Simulation summary

| Crystal | Symmetry | Functional | Result | expt. |
|---|---|---|---|---|
| Fe4Zn | #87 | r2SCAN meta-GGA | average partial charge on iron by Bader partitioning 0.04 e; average partial charge on zinc by Bader partitioning -0.15 e | - |
| CuAg5Ga4 | C2/m | r2SCAN meta-GGA | interband ε2 at 0.5 eV 142; interband ε2 at 0.75 eV 77; interband ε2 at 1 eV 55; interband ε2 at 1.25 eV 42; interband ε2 at 1.5 eV 33; interband ε2 at 2 eV 22 | - |
| NaLi2LaCl6 | #146 | r2SCAN shifted to the HSE06 gap | photon energy hν at the 1 per micron onset of direct absorption 6.63 eV; calculated onset energy in excess of the band gap Eg 0.11 eV; photon energy hν at the 10 per micron onset of direct absorption 6.74 eV; direct absorption coefficient at 589 nm 0.00 per μm; ideal solar cell efficiency η (thickness L = 0.5 μm, direct absorption) 0.0 % | - |
| Sr2Ru2Ge2C | #12 | r2SCAN meta-GGA | enthalpy of formation -0.53 eV/atom | - |
| Ba(PF6)F | #2 | r2SCAN meta-GGA | band-gap shift per unit pressure 13.5 meV/GPa; calculated bandgap volume deformation potential αV -0.40 eV; calculated direct band gap deformation potential ∂Eg,dir/∂ln V -0.40 eV; bulk modulus of elasticity 29.8 GPa | - |
| YSc2Pd4In | #166 | r2SCAN meta-GGA | (ρλ)_max (worst transport axis) 15.9 ×10⁻¹⁶ Ω m² | - |
| BaLa4Ti4O15 | P3c1 | r2SCAN meta-GGA | calculated electronic band gap 3.40 eV | BaLa4Ti4O15 (P-3c1): band gap = 3.85 eV (powder, diffuse reflectance onset) |
| BaSn4(PO4)6 | #148 | r2SCAN meta-GGA | bulk modulus B 68 GPa | - |
| Cu8Ge2Si | #71 | r2SCAN meta-GGA | average partial charge on copper by Bader partitioning 0.03 e; average partial charge on germanium by Bader partitioning -0.16 e; average partial charge on silicon by Bader partitioning 0.07 e | - |
| trivanadium pentoxide | #2 | r2SCAN+U | magnetic polarization J 0.71 T | - |
| potassium barium hexanitrocuprate(II) | #69 | r2SCAN+U | Ba quadrupolar coupling magnitude 22.3 MHz; highest Ba NQR frequency 11.2 MHz; Vzz(Cu) -16.1 ×10²¹ V/m²; Cu quadrupolar asymmetry parameter ηQ 0.15; Cu quadrupolar coupling magnitude 85.5 MHz; highest Cu NQR frequency 42.9 MHz | - |
| Pd8AuSn6 | R-3 | r2SCAN meta-GGA | spectral extent of optical hyperbolicity 0.00 eV; mean interband ε″ (800–2500 nm) 35 | - |